Simulation summary

formula & symmetry & case & theory & remark & result & measured \\
\hline
PtPd₂Te₃Se₃ & - & neutral Pt on the Te site in a sheet, simulation box of 36 atoms & DFT-LDA & - & calculated largest spacing between adjacent energy levels near the Fermi level 0.698 eV; calculated HOMO-LUMO energy gap ΔE_HL 0.698 eV & - \\
monoclinic Ba₂CN₂Br₂ & C2/m, #12 & - & HSE & - & calculated largest spacing between adjacent energy levels near the Fermi level 4.991 eV; calculated HOMO-LUMO energy gap ΔE_HL 4.991 eV & - \\
monoclinic RbAuCl₄ & C2/c, #15 & - & r²SCAN & - & calculated largest spacing between adjacent energy levels near the Fermi level 2.204 eV; calculated HOMO-LUMO energy gap ΔE_HL 2.204 eV & optical gap 2.37 eV (layered ABX4 type, monoclinic, powder absorption spectroscopy) \\
MgIn2Se4 & Fd-3m & Sb substituting for Se, 3.12% Sb & MS0 & - & calculated largest spacing between adjacent energy levels near the Fermi level 0.818 eV & - \\
monoclinic La₂ScInO₆ & P2₁/c, #14 & Pb-on-In substitution, 1/4 substitution & DD-r2SCANH & doubtful: a hybrid seldom loses a moment, so this one has probably kept a false state from its start & calculated largest spacing between adjacent energy levels near the Fermi level 2.898 eV; calculated HOMO-LUMO energy gap ΔE_HL 0.000 eV; net spin magnetization integrated over the cell 0.000 μ_B; largest single-site spin moment (m_max) 0.000 μ_B & - \\
scheelite-type BaMoO₄ & - & Ga-on-Mo substitution, 1/8 substitution & HSE & - & calculated largest spacing between adjacent energy levels near the Fermi level 2.815 eV; calculated HOMO-LUMO energy gap ΔE_HL 0.823 eV; net spin magnetization integrated over the cell 3 μ_B; largest single-site spin moment (m_max) 0.652 μ_B & undoped BaMoO4 (scheelite, I41/a): optical gap 4.47 eV (powder, ball-milled 30 min at 850 rpm, crystallite size 27 nm, UV-Vis absorption) \\
trigonal CdHg₃Zn₂S₆ & P3m1, #156 & Au-on-Zn substitution (site 2 of 2), 1/6 substitution & HSE & - & calculated largest spacing between adjacent energy levels near the Fermi level 1.045 eV; calculated HOMO-LUMO energy gap ΔE_HL 0.000 eV & - \\
stannite Cu2HgGeS4 & I-42m & V substituting for Hg, 1 in 5 & GGA-PBEsol & doubtful & calculated largest spacing between adjacent energy levels near the Fermi level 0.233 eV & undoped Cu2HgGeS4 (high-temperature orthorhombic, Pmn21): band gap 1.6 eV \\